Al in Fm-3m, -1.5% biaxial strain in the (001) plane
functional: PET-MAD-S 1.6 (machine-learned potential)
V/N: 15.7 Å³ per atom
observed: unstrained Al (Fm-3m): volume = 16.41 Å³/atom (diffraction)

B3N2As in I-4m2, #119
functional: GGA-PBEsol
enthalpy of formation: -0.30 eV atom⁻¹

epsilon-HfH2 in I4/mmm, #139
functional: LAK
V/N: 8.8 Å³ per atom
observed: volume = 8.77 Å³/atom (diffraction)

PtBiSe in P213, #198
functional: PET-OMAD-S (machine-learned potential)
V/N: 22.3 Å³ per atom